DFT results

orthorhombic NiRu₃ (space group Pmm2, orthorhombic), biaxially strained by +1.5% in the (001) plane; rev-vdW-DF2; average volume per atom: 13.3 Å3/atom
monoclinic WTaO₅ (space group C2/c, monoclinic); DFT-PBEsol; average volume per atom: 12.0 Å3/atom
hexagonal tungsten(IV) selenide (WSe₂) (space group P6̄m2, hexagonal), P = 4 GPa; GFN1-xTB (tight binding); average volume per atom: 19.3 Å3/atom [observed: WSe2 (P63/mmc) at ambient pressure: volume 20.15 Å³/atom (diffraction)]
CsCl-type RuV, P = 16 GPa; HISS; average volume per atom: 12.4 Å3/atom [observed: RuV (Pm-3m) at ambient pressure: volume 13.50 Å³/atom (diffraction)]